Simulation summary

## rhombohedral Ca<sub>4</sub>Pt<sub>3</sub> [No. 166]
HSE06 results
density of states within about 0.2 eV of the Fermi energy: 0.329 states/eV per atom

## monoclinic indium sulfide [No. 8], atomically thin sheet, 3 monolayers
TPSS results
computed min. direct gap: 1.580 eV
observed: bulk In2S3 (β, tetragonal, spinel type, I41/amd): smallest direct gap = 2.03 eV

## monoclinic ordered GaTe<sub>0.5</sub>Se<sub>0.25</sub>S<sub>0.25</sub> [No. 6]
rev-vdW-DF2 results
maximum phonon frequency at Γ (simulation cell): 302.3 cm-1
mixing energy relative to Ga<sub>2</sub>TeS and Ga<sub>2</sub>TeSe in the P2/m structure: 3.330 meV per atom

## K2WCl4Br2 [I4/m], neutral Cu interstitial, 36-atom cell
PBEsol results
remark: doubtful
spin polarization around the Fermi energy: 1.87 %
net spin magnetisation per cell: 0.197 μB

## rhombohedral GeBi<sub>2</sub>Te<sub>4</sub> [No. 166]
PBEsol results
computed largest spacing between adjacent energy levels near the Fermi level: 0.405 eV
computed E<sub>LUMO</sub> − E<sub>HOMO</sub>: 0.405 eV
observed: band gap = 0.2 eV

## GdCuO3 [Pnma], (100) surface, 6.2 Å film
PBEsol results
largest on-site spin moment: 6.849 μB

## CeAgAs2 [P4/nmm]
HSE06 results
remark: doubtful: it includes the strain energy of another functional's geometry
heat of formation: -1.05 eV per atom

## V2W2S5Te3 [Pm, monoclinic]
r2SCAN results
computed E<sub>g</sub>: 0.00 eV

## orthorhombic HfTa<sub>3</sub>C<sub>4</sub> [No. 65], neutral hafnium-site vacancy (VHf), 32-atom host supercell, chemical potentials taken from the elemental phases
MACE-MPA-0 (machine-learned potential) results
formation enthalpy: 5.42 eV

## trigonal In<sub>2</sub>Ga<sub>4</sub>PAs<sub>5</sub> [No. 156], substitutional germanium impurity at the indium site (GeIn) (next to 1 As and 3 P), 1 in every 8 substituted
DSH results
computed largest spacing between adjacent energy levels near the Fermi level: 0.324 eV
computed E<sub>LUMO</sub> − E<sub>HOMO</sub>: 0.000 eV

## orthorhombic HfZr<sub>2</sub>N [No. 71]
PBEsol results
bulk modulus B<sub>0</sub>: 146 GPa

## trigonal ordered Cd<sub>0.5</sub>Zn<sub>0.5</sub>S<sub>0.5</sub>Se<sub>0.5</sub> [No. 156], neutral zinc-on-cadmium antisite defect (ZnCd) (next to 4 Se), 48 atoms per supercell
HSE06 results
computed largest spacing between adjacent energy levels near the Fermi level: 1.729 eV
computed E<sub>LUMO</sub> − E<sub>HOMO</sub>: 1.729 eV
observed: Cd0.5Zn0.5S0.5Se0.5 (wurtzite, P63mc): band gap = 2.43 eV (film, 300 K, optical transmission)

## monoclinic VWBC [No. 6]
PBEsol results
V/N: 9.2 A^3/atom

## tetragonal ordered Ta<sub>0.5</sub>Nb<sub>0.5</sub>W<sub>0.5</sub>Mo<sub>0.5</sub> [No. 99], (110) surface, 6.8 Å thick
PBEsol results
E<sub>surf</sub>: 3.10 J m⁻²

## cubic molybdenum dioxide [No. 225]
HISS results
net magnetization: 0.67 μB per atom

## rhombohedral calcium iodide [No. 166], neutral native calcium interstitial (Ca<sub>i</sub>), 36 atoms per supercell
HSE06+D3(BJ) results
computed largest spacing between adjacent energy levels near the Fermi level: 4.227 eV
net spin magnetisation per cell: 0.000 μB
largest on-site spin moment: 0.031 μB
observed: undoped CaI2 (P-3m1): band gap = 6.0 eV

## trigonal ordered Mg<sub>0.375</sub>Cd<sub>0.125</sub>Zn<sub>0.5</sub>O [No. 156], neutral zinc-site vacancy (VZn) (site 1 of 4), 48 atoms per supercell
r2SCAN results
remark: doubtful: the moment doesn't fit the electron count, so bands are partly filled on this k-mesh
net spin magnetisation per cell: 1.838 μB
largest on-site spin moment: 0.352 μB

## tetragonal Y<sub>5</sub>Ag [No. 123], substitutional zirconium impurity at the yttrium site (ZrY) (site 1 of 3), 1 in every 20 substituted
r2SCAN+SOC results
ΔE<sub>sub</sub>: 0.25 eV

## rhombohedral Ta<sub>7</sub>Cr<sub>6</sub> [No. 166], (10-11) surface, 8.4 Å thick
HSEsol results
remark: doubtful: it includes the strain energy of another functional's geometry
E<sub>surf</sub>: 3.44 J m⁻²

## orthorhombic La<sub>2</sub>RhZn<sub>3</sub> [No. 25], substitutional copper impurity at the rhodium site (CuRh), 1 in every 4 substituted
optB88-vdW results
density of states within about 0.4 eV of the Fermi energy: 0.764 states/eV per atom

## trigonal NbSnPtS<sub>6</sub> [No. 156], neutral native tin interstitial (Sn<sub>i</sub>), 36-atom host supercell, chemical potentials taken from the elemental phases
rVV10 results
formation enthalpy: 0.56 eV

## VNi5 [C2/m], (110) surface, 12.5 Å film
HISS results
density of states within about 0.2 eV of the Fermi energy: 0.489 states/eV per atom

## βII-lithium iron silicate, substitutional antimony impurity at the iron site (SbFe), 1 in every 4 substituted
optB88-vdW results
net spin magnetisation per cell: 11 μB
largest on-site spin moment: 3.296 μB

## orthorhombic lanthanum tantalate [No. 36], substitutional niobium impurity at the lanthanum site (NbLa), 1 in every 4 substituted
PBEsol results
remark: doubtful: differences from other cells or methods may come from unequal k-meshes, smearings or other settings
largest on-site spin moment: 0.599 μB